Crystal, Symmetry, System, Functional, Remark, Result, observed
monoclinic Hf2S3Se, #6, ε_biax = -1.5% in the (100) plane, HSE06+D3, -, lattice parameter along the a axis 6.152 angstrom; lattice parameter b 3.591 angstrom; length of lattice vector c 6.215 angstrom; crystallographic density Dx 6.436 g/cc; average nearest-neighbor distance 2.538 angstrom; min. Hf–1NN distance 2.514 angstrom, -
orthorhombic Ga3AlP2As2, #25, -, r²SCAN, -, lattice parameter along the a axis 3.936 angstrom; lattice parameter b 3.936 angstrom; length of lattice vector c 11.11 angstrom; crystallographic density Dx 4.321 g/cc; average nearest-neighbor distance 2.395 angstrom; min. Ga–1NN distance 2.380 angstrom, -
chalcopyrite CuInS2, I-42d, -, r²SCAN, -, lattice parameter along the a axis 5.521 angstrom; length of lattice vector c 11.13 angstrom; crystallographic density Dx 4.748 g/cc; average nearest-neighbor distance 2.356 angstrom; d_min(Cu–any atom) 2.311 angstrom, "a = 5.52, c = 11.06 Å (chalcopyrite), density 4.75 g/cm³ (chalcopyrite)"
rhombohedral zirconium disulphide, #166, -, r²SCAN+D3(BJ), -, lattice parameter along the a axis 3.673 angstrom; length of lattice vector c 52.97 angstrom; crystallographic density Dx 3.751 g/cc; average nearest-neighbor distance 2.563 angstrom, "ZrS2 (hexagonal, P-3m1): density 3.82 g/cm³ (298 K)"
monoclinic YSeO3F, #11, +1.5% [100] uniaxial strain, r²SCAN, -, lattice parameter along the a axis 4.451 angstrom; lattice parameter b 7.007 angstrom; length of lattice vector c 6.538 angstrom; crystallographic density Dx 3.852 g/cc; average nearest-neighbor distance 1.868 angstrom; min. Y–1NN distance 2.216 angstrom, -
Y2O2BrI, P4mm, -, HSE06+D3, -, lattice parameter along the a axis 3.864 angstrom; length of lattice vector c 9.014 angstrom; crystallographic density Dx 5.139 g/cc; average nearest-neighbor distance 2.570 angstrom; min. O–1NN distance 2.222 angstrom; longest O bond length in the first coordination shell 2.224 angstrom, -
rhombohedral ScZnAlO4, #160, -, r²SCAN, -, lattice parameter along the a axis 3.217 angstrom; length of lattice vector c 25.27 angstrom; crystallographic density Dx 4.429 g/cc; average nearest-neighbor distance 1.926 angstrom, -
double perovskite barium manganese tungstate, #225, -, HSE06, not the ground state, lattice parameter along the a axis 8.203 angstrom; crystallographic density Dx 7.333 g/cc; average nearest-neighbor distance 2.142 angstrom; average distance from Ba to its 12 nearest neighbors 2.903 angstrom, "a = 8.187 Å (cubic double perovskite, 2 K, neutron powder diffraction)"
MgHg3ZnTe5, R3m, -, r²SCAN, -, lattice parameter along the a axis 4.565 angstrom; length of lattice vector c 56.10 angstrom; crystallographic density Dx 6.541 g/cc; average nearest-neighbor distance 2.778 angstrom; min. Zn–1NN distance 2.663 angstrom; longest Zn bond length in the first coordination shell 2.745 angstrom, -
MgTiF6, Fm-3m, -, r²SCAN, -, lattice parameter along the a axis 7.687 angstrom; crystallographic density Dx 2.722 g/cc; average nearest-neighbor distance 1.881 angstrom, -
cubic CoIn4, #221, -, r²SCAN, -, lattice parameter along the a axis 4.953 angstrom; crystallographic density Dx 7.080 g/cc; average nearest-neighbor distance 2.682 angstrom, -
Cs2Ba2AsSb, P4mm, at 2 GPa, r²SCAN, -, lattice parameter along the a axis 5.581 angstrom; length of lattice vector c 8.479 angstrom; crystallographic density Dx 4.634 g/cc; average nearest-neighbor distance 3.362 angstrom; min. Cs–1NN distance 3.519 angstrom; longest Cs bond length in the first coordination shell 3.554 angstrom, -
triclinic PdS2Cl6, #2, -, HSE06+D3, -, lattice parameter along the a axis 4.536 angstrom; lattice parameter b 6.753 angstrom; length of lattice vector c 8.230 angstrom; crystallographic density Dx 2.637 g/cc; average nearest-neighbor distance 2.096 angstrom; min. Cl–1NN distance 1.993 angstrom, -
CuCrSe2, R3m, at 10 GPa, r²SCAN, -, lattice parameter along the a axis 3.580 angstrom; length of lattice vector c 18.73 angstrom; crystallographic density Dx 6.555 g/cc; average nearest-neighbor distance 2.332 angstrom; min. Cr–1NN distance 2.444 angstrom; longest Cr bond length in the first coordination shell 2.692 angstrom, "CuCrSe2 (R3m) at ambient pressure: a = 3.676, c = 19.385 Å (powder X-ray diffraction)"
rhombohedral thallous hexafluorophosphate, #166, -, r²SCAN, doubtful: two programs disagree under PBEsol, lattice parameter along the a axis 7.423 angstrom; min. Tl–1NN distance 2.982 angstrom, -
MgAs2, I4122, -, r²SCAN, -, lattice parameter along the a axis 7.937 angstrom; length of lattice vector c 4.597 angstrom; crystallographic density Dx 3.994 g/cc; average nearest-neighbor distance 2.529 angstrom; min. Mg–1NN distance 2.666 angstrom; longest Mg bond length in the first coordination shell 2.666 angstrom, -